When HfWTa₂Si₄ in Pm is calculated with PBE, the heat of formation is -0.38 eV per atom.
When Ge₂BiSb₃Te₈ in Cm is calculated with LDA (remark: doubtful: it includes the strain energy of another functional's geometry), the heat of formation is 0.01 eV per atom.
We ran r²SCAN+rVV10 on defect chalcopyrite ZnGa2S4 in I-4 (remark: doubtful: it includes the strain energy of another functional's geometry) and found that its heat of formation is -0.94 eV per atom.
When KTaO3 in Cmcm is calculated with MACE-MPA-0 (machine-learned potential), the heat of formation is -2.64 eV per atom. In the lab, KTaO3 (perovskite, Pm-3m) shows a formation enthalpy of -1408 kJ/mol (powder, calorimetry).
We ran PBE+D3(BJ) on Li7AgO4 in P-43m and found that its heat of formation is -1.61 eV per atom.
We ran LDA on Hf₂Ru₂AsP in P6̄ and found that its heat of formation is -1.00 eV per atom.
We ran SevenNet-l3i5 (machine-learned potential) on MoCoIr in Imma and found that its heat of formation is -0.07 eV per atom.
When CuNiSe₂ in P3m1 is calculated with PBEsol, the heat of formation is -0.17 eV per atom.
When Mn₂SbCl in P4mm is calculated with rev-vdW-DF2, the heat of formation is -0.04 eV per atom.
We ran PBEsol on Mg2SnGeO6 in R3 and found that its heat of formation is -2.19 eV per atom.
We ran LDA on GaVGe₂ in P6₃mc (remark: doubtful: it includes the strain energy of another functional's geometry) and found that its heat of formation is 0.32 eV per atom.
When Cu₂CdGeO₄ in I4mm is calculated with MS2 (remark: doubtful: it includes the strain energy of another functional's geometry), the heat of formation is -0.77 eV per atom.
When Ti₂NbVO₈ in Pmmm is calculated with PBEsol, the heat of formation is -2.84 eV per atom.
When NbWO4 in Cm is calculated with PBE+D3(BJ), the heat of formation is -2.09 eV per atom.
We ran r²SCAN+rVV10 on CoAl3 in P4/mmm and found that its heat of formation is -0.22 eV per atom. As measured, CoAl3 (phase not stated) has a formation enthalpy of -36.4 kcal/mol (298 K).
We ran PBE on YGaAl₂O₆ in R32 (ordering with R3 symmetry, 25% of pairs unlike) and found that its heat of formation is -2.70 eV per atom.
When BaCaF₂I₂ in R3m is calculated with LAK (remark: doubtful: it includes the strain energy of another functional's geometry), the heat of formation is -3.00 eV per atom.
When Cd₃SiS in P3m1 is calculated with r2SCAN, the heat of formation is 0.06 eV per atom.
We ran PBE on InGa₄AlAs₆ in P3m1 and found that its heat of formation is -0.32 eV per atom.
When Zn5HgSe2Te4 in P3m1 is calculated with PBEsol, the heat of formation is -0.39 eV per atom.
We ran PBE on HfTiSi₂ in P2₁/m and found that its heat of formation is -0.79 eV per atom.
We ran PBEsol on Si₂CGe in P3m1 and found that its heat of formation is 0.34 eV per atom.
We ran PBEsol on CsAlSiO₄ in P6₃ and found that its heat of formation is -2.86 eV per atom.
When Ge9Si2C5 in Pm is calculated with PET-MAD-S 1.6 (machine-learned potential), the heat of formation is 0.64 eV per atom.